DFT results

Task: estimate the BLYP result for alpha-Cs3Sb2Cl9 in P321.
Answer: average volume per atom 40.2 Å³/atom
Measurements on it find a volume of 33.68 Å³/atom (diffraction).

Task: estimate the PBE result for beta-GeS2 (remark: it relaxed far from the starting structure).
Answer: length of lattice vector a 6.883 angstrom, lattice parameter b 16.605 angstrom, c lattice constant 13.477 angstrom and β 92.44 deg
When GeS2 (P21/c) is measured, a = 6.695, b = 16.037, c = 11.423 Å (monoclinic layered, single crystal, 300 K, single-crystal X-ray diffraction, on the paper's own axes).

Q: What does MS2 give for rock salt CaO?
A: The formation energy from the elements is -3.02 eV per atom.
Measurements on it find a formation enthalpy of -635 kJ/mol (298 K, Kubaschewski thermochemical tables).

Q: What does r2SCAN0 give for 2H-MoSe2 in P63/mmc?
A: The modulus of elasticity in shear (isotropic) is 27.3 GPa, the isotropic modulus of elasticity E is 65.8 GPa, the orientation-averaged Poisson's ratio is 0.205, the elastic constant C11 is 192 GPa, the elastic constant C12 is 47.5 GPa and the elastic constant C13 is 4.6 GPa.
When MoSe2 (P63/mmc) is measured, the C11 is 191 GPa (single crystal, micro-Brillouin light scattering) and the C12 is 49 GPa (single crystal, micro-Brillouin light scattering).

Task: estimate the PBEsol with its own U and V result for lead hexaferrite (PbFe12O19) (structure from r2SCAN with a Hubbard U correction).
Answer: m_spin(Fe) 3.90 Bohr magnetons

Task: estimate the PBEsol result for c-In2O3.
Answer: formation energy from the elements -1.65 eV per atom
Experimentally, it has a formation enthalpy of -926 kJ/mol, or -1.92 eV/atom (bixbyite).

Q: What does vdW-DF3-opt2 give for rock salt EuTe?
A: The formation energy from the elements is -1.72 eV per atom.
When EuTe (Fm-3m) is measured, the formation enthalpy is -389.9 kJ/mol (rock-salt, 298 K).

Task: estimate the QSGW result for vacancy-ordered double perovskite Rb2TeBr6 in Fm-3m (after r2SCAN+rVV10 structural relaxation).
Answer: calculated direct band gap 4.17 eV

Task: estimate the r2SCAN+rVV10 result for rhombohedral SbI3 in R-3.
Answer: average volume per atom 41.2 Å³/atom
In the lab, it shows a volume of 42.20 Å³/atom (diffraction).

Task: estimate the G0W0 and the Bethe-Salpeter equation, for the lowest exciton, which may be dark or indirect result for orthorhombic Ba2SiO4 in Pnma (on the r2SCAN structure).
Answer: calculated optical band gap 6.86 eV

Task: estimate the BEEF-vdW result for Ba1 In2 O4 in P21/c.
Answer: calculated direct band gap 1.28 eV
Experiment gives it a band gap of 2.8 eV (monoclinic, powder, diffuse reflectance).

Q: What does r2SCAN+rVV10 give for hexagonal close-packed Ru?
A: The average volume per atom is 13.4 Å³/atom.
Experiment gives it a volume of 13.55 Å³/atom (diffraction).